* Li₂ScBiS₄ in C2/m, monoclinic: vdW-DF (remark: doubtful) conduction-band effective mass 1.23 m₀
* MgCdHF₃ in Cmcm, orthorhombic, +1% (001) biaxial strain: GLLB-SC conduction-band effective mass 1.23 m₀
* BaSrTi2O6 in P4mm, +1.6% uniaxial strain along [110], other dimensions held: revPBE conduction-band effective mass 0.60 m₀
* silicon carbide (SiC) in P6₃/mmc, hexagonal: rev-vdW-DF2 conduction-band effective mass 0.17 m₀ [observed: SiC (α, wurtzite, P63mc): electron mass = 0.6 m_e]
* sodium antimony disulfide (NaSbS₂) in R3̄m, rhombohedral: LDA (VWN) conduction-band effective mass 0.23 m₀
* InGaS₂ in P6₃mc, hexagonal: LDA conduction-band effective mass 0.14 m₀
* gallium dichloride (GaCl₂) in Pnna, orthorhombic, +1.5% (001) biaxial strain: PBE conduction-band effective mass 1.20 m₀
* HfZrTiO₆ in P3m1, trigonal: PBEsol+U conduction-band effective mass 1.78 m₀
* indium monoselenide (InSe), atomically thin sheet, +2% equibiaxial in-plane strain: GLLB-SC conduction-band effective mass 0.20 m₀
* BaSrHf₂O₆ in P4/mmm, tetragonal, +0.8% (110) biaxial strain: PBEsol conduction-band effective mass 0.46 m₀
* In₄Ga₃P₇ in R3m, rhombohedral: PBE+D3 conduction-band effective mass 0.07 m₀
* SnHgZnTe3 in P3m1: PBE+D3 conduction-band effective mass 0.12 m₀
* hafnium silicate (HfSiO₄) in I4₁md, tetragonal: r2SCAN conduction-band effective mass 1.43 m₀
* HfZrTiS₆, atomically thin sheet: PBEsol conduction-band effective mass 0.53 m₀
* cubic STO: RPBE conduction-band effective mass 0.61 m₀ [observed: electron mass = 1.8 mₑ (roughly, a density-of-states mass, at light doping, below 9 K, from the electronic specific heat, on Nb-doped single crystals)]
* anti-CdCl2-type Cs2O in R-3m, at 2 GPa: PBE conduction-band effective mass 0.34 m₀
* GaAl₃O₆ in Cm, monoclinic, ε_[001] = +1.6%, uniaxial: PW91 conduction-band effective mass 0.34 m₀
* lutetium niobate (LuNbO₄) in P2₁, monoclinic: LDA (VWN) conduction-band effective mass 2.05 m₀
* tetragonal spinel lithium zinc niobate, ε_[001] = +0.8%, uniaxial: PBEsol conduction-band effective mass 0.87 m₀
* LiLaV₂O₇ in I4̄m2, tetragonal, ε_[110] = +2%, uniaxial: r2SCAN conduction-band effective mass 0.50 m₀
* Zn₇S₄Se₃ in R3m, rhombohedral: PBEsol conduction-band effective mass 0.14 m₀
* SnSi6C7 in R3m, +1% biaxial strain in the (11-20) plane: PBE conduction-band effective mass 0.43 m₀
* alpha-germanium telluride in R3m, rhombohedral: rSCAN conduction-band effective mass 0.20 m₀
* SrPbTiSnO₆ in P4/nmm, tetragonal: PBE (remark: doubtful) conduction-band effective mass 0.72 m₀
* SrLaInO4 in I4mm: PBE conduction-band effective mass 0.38 m₀
* Al4PAs2Sb in P3m1: PBE conduction-band effective mass 0.17 m₀
* Li₂Co₃TaO₈ in R3̄m, rhombohedral, ε_[0001] = -1%, uniaxial: PBEsol conduction-band effective mass 2.23 m₀
* BeLu₂P₂S in P6̄m2, hexagonal: PBE conduction-band effective mass 0.56 m₀
* LaLuAl₂O₆ in I4̄2m, tetragonal, ε_[110] = -1%, uniaxial: r²SCAN+rVV10 conduction-band effective mass 0.70 m₀
* Sc2GaAlO6 in P-6m2, -3.6% biaxial strain in the (0001) plane: PBEsol conduction-band effective mass 0.58 m₀
* BaTeSe in Fmmm: PBEsol conduction-band effective mass 0.35 m₀
* β-TaNO in P21/c, -4.5% biaxial strain in the (001) plane, other dimensions held: PBE conduction-band effective mass 0.62 m₀